First-principles data

* Ni4B3 [Pnma]: HSE06+D3 volume 7.9 Å³ per atom [measured: volume = 8.36 Å³/atom (diffraction)]
* orthorhombic CdSb [Pbca, orthorhombic]: r2SCAN+D4 volume 29.0 Å³ per atom [measured: volume = 28.46 Å³/atom (diffraction)]
* orthorhombic Ga2Sn2S5 [Pna21, orthorhombic]: DFT (LDA) volume 22.0 Å³ per atom [measured: volume = 23.33 Å³/atom (diffraction)]
* spinel ZnCr2S4 [Fd-3m]: PBEsol, at 300 K with vibrations, on the crystal relaxed again in that volume 17.4 Å³ per atom [measured: volume = 17.78 Å³/atom (diffraction)]
* Heusler Ni2MnIn: PBE0 volume 14.3 Å³ per atom [measured: volume = 14.01 Å³/atom (diffraction)]
* CsPbI2Br [Pnma]: B3LYP volume 49.3 Å³ per atom [measured: CsPbI2Br (P21/m): volume = 48.16 Å³/atom (295 K, diffraction)]
* trirutile CoSb2O6: vdW-DF-cx volume 11.4 Å³ per atom [measured: volume = 11.14 Å³/atom (diffraction)]
* cubic HfRh [Pm-3m, cubic]: B3LYP volume 17.8 Å³ per atom [measured: volume = 16.80 Å³/atom (diffraction)]